| Crystal | Space group | Method | Result | measured |
|---|---|---|---|---|
| MgBrCl | #156 | HSE06+D3 | calculated band gap E_g 5.95 eV | - |
| Na₂ZnS₂ | #72 | DFT-r2SCAN | V/N 20.9 Å³/atom | - |
| PTeO₄F | #85 | r2SCAN+D4 | ρ 4.13 g/cc; E_hull (compound itself excluded from the hull) -26 meV atom⁻¹ | - |
| K₂As₃ | #69 | r2SCAN+rVV10 | enthalpy of formation -0.53 eV/atom | - |
| Ba₂CrOsO₆ | #166 | DFT-r2SCAN | maximum local magnetic moment 2.23 μ_B; magnetic polarization J 0.00 T; energetic preference for ferromagnetism over the lowest-lying alternative ordering -273 meV per magnetic atom | - |
| Ti₆PdSb₂ | #189 | DFT-r2SCAN | enthalpy of formation -0.47 eV/atom | - |
| scheelite-type BaWO₄ | #88 | DFT-r2SCAN | ρ 6.33 g/cc; E_hull (compound itself excluded from the hull) -88 meV atom⁻¹; crystal binding energy relative to isolated atoms 6.42 eV/atom | density = 6.35 g/cm³ (tetragonal) |
| KNaMgTe2 | Ima2 | DFT-PBE | enthalpy of formation -0.97 eV/atom | - |
| MnFe₂Cl₇ | #2 | DFT-HSE06 | Heyd–Scuseria–Ernzerhof (HSE06) energy gap E_g 1.13 eV | - |
| SrCaCo₄As₄ | #123 | DFT-r2SCAN | magnetic moment per atom 0.31 μB/atom | - |
| Hf₂ZrAlN | #63 | DFT-r2SCAN | V/N 16.9 Å³/atom | - |
| CaMnSn | P4/nmm | DFT-PBE | V/N 24.7 Å³/atom | volume = 25.13 Å³/atom (diffraction) |
| NaCr₄VS₈ | #8 | DFT-r2SCAN | ρ 3.48 g/cc; crystal binding energy relative to isolated atoms 4.22 eV/atom | - |
| Li₃Cu₃V₂O₈ | #6 | DFT-r2SCAN | E_hull (compound itself excluded from the hull) 27 meV atom⁻¹ | - |
| K₂MnVF₆ | #225 | DFT-PBE | calculated band gap E_g 1.00 eV | - |
| BaMgH4 | Cmcm | DFT-HSE06 | calculated band gap E_g 3.26 eV | - |
| MgSiN₂ | #92 | DFT-r2SCAN | magnetic moment per atom 0.00 μB/atom | - |
| IrSBr | R-3 | r2SCAN+rVV10 | ρ 8.46 g/cc; E_hull (compound itself excluded from the hull) 30 meV atom⁻¹; crystal binding energy relative to isolated atoms 4.48 eV/atom | - |
| CaNi₄Zn | #216 | DFT-PBEsol | V/N 13.1 Å³/atom | - |
| KTaF6 | Fm-3m | an optimally tuned hybrid (PBE-based, with a spin-orbit correction) | calculated smallest vertical gap minus fundamental gap at the optimally tuned hybrid level 0.00 eV | - |
| Ca₂TiSiO₆ | #87 | DFT-HSE06 | magnetic moment per atom 0.00 μB/atom | - |
| TiMn₂ | #166 | DFT-r2SCAN | maximum local magnetic moment 2.59 μ_B; magnetic polarization J 0.51 T; Fermi-level spin polarization magnitude 9 % | - |
| Pb3O4 | Pbam | DFT-HSE06 | calculated band gap E_g 1.80 eV | Pb3O4 (red lead, P42/mbc): band gap = 2.25 eV |
| AgBr₂ | #15 | HSEsol | calculated direct band gap 0.56 eV; ρ 5.35 g/cc; E_hull (compound itself excluded from the hull) 67 meV atom⁻¹ | - |